DFT results

With DFT-LDA, we obtain for Te in Pm-3m, cubic ((001) plane strained biaxially by +2%) a volume per atom of 32 Å³ per atom. Experiment gives unstrained Te (P3121) a volume of 33.99 Å³/atom (diffraction).
Calculations on CaAl2HfO6 in R32, rhombohedral with MACE-MPA-0 (machine-learned potential) yield a volume per atom of 10 Å³ per atom.
Calculations on ZrTaCoSi2 in I-4m2, tetragonal with WC yield a magnetization M of 0.3 Bohr magnetons per atom.
Calculations on MgZnGeO4 in Imma (-2% uniaxial strain along [100]) with DFT (PBEsol) yield a first-shell O bond distance (max.) of 2.171 Å and a ⟨ε⊥⟩ of 0.551 %.
With DFT (PBEsol), we obtain for Cd5S3Se2 in R3m (-1.5% biaxial strain in the (11-20) plane) a volume per atom of 26 Å³ per atom.
Calculations on CdSiN2 in R3m, rhombohedral with DFT (PBE) yield a volume per atom of 13 Å³ per atom.
With PBE+U, we obtain for Li4Cr3NiO8 in C2/m, monoclinic a maximum site-projected spin moment of 2.930 Bohr magnetons.
Calculations on MnFeNi6 in Cmmm, orthorhombic ((001) plane strained biaxially by +3%) with DFT (PBEsol) yield a volume per atom of 11 Å³ per atom.
With DFT-LDA, we obtain for Ta2O5 in Cmmm, orthorhombic ((001) plane strained biaxially by -1.6%) a mh* (harmonic average over directions) of 2.060 m_e, a total energy per atom referenced to zero strain of 14.99 meV atom⁻¹ and a mean biaxial stress (tension positive) of -11.04 GPa.
With DFT (PBE), we obtain for La2Ni2I in P-6m2, hexagonal a volume per atom of 27 Å³ per atom.
Calculations on MnAg in R-3m, rhombohedral with PET-OMat-S (machine-learned potential) (remark: not the ground state) yield a K0 of 82 GPa.
Calculations on SrZnOsO4 in I4mm, tetragonal (P = 3 GPa) with DFT (PBE) yield a calculated band gap Eg of 0.0 eV.
With DFT (PBE), we obtain for perovskite LaYO3 (remark: doubtful) a mh* (harmonic average over directions) of 1.783 m_e.
With DFT-LDA, we obtain for AuCrO2 in C2/m, monoclinic a K0 of 196 GPa.
Calculations on cubic PbHfO3 in Pm-3m (at 5 GPa) with DFT (PBEsol) yield a K0 of 198 GPa. Experimentally, PbHfO3 (orthorhombic perovskite, Pbam) at ambient pressure has a bulk modulus of 142 GPa.
Calculations on WMoAl4 in F222, orthorhombic with DFT-LDA (remark: doubtful: it includes the strain energy of another functional's geometry) yield a formation energy of -0.1 eV per atom.